Calculated properties

## ZrMo2O8 in C2/m, no. 12
HSE06 results
calculated direct band gap: 4.37 eV
bandgap calculated with spin–orbit coupling (SOC): 4.21 eV

## Ca5In2Sb6 in Pbam, no. 55
HSE06 results
calculated direct band gap: 0.63 eV
bandgap calculated with spin–orbit coupling (SOC): 0.54 eV
experiment: band gap 0.64 eV (orthorhombic), optical gap 0.64 eV (Ca5Ga2As6 type, optical absorption)

## InSbS3 in Pnma, no. 62
HSE06 results
calculated direct band gap: 2.27 eV

## Tl2TeS3 in Pnma
HSE06 results
calculated direct band gap: 2.02 eV
bandgap calculated with spin–orbit coupling (SOC): 1.75 eV
experiment: smallest direct gap 1.61 eV (UV/Vis/NIR absorption)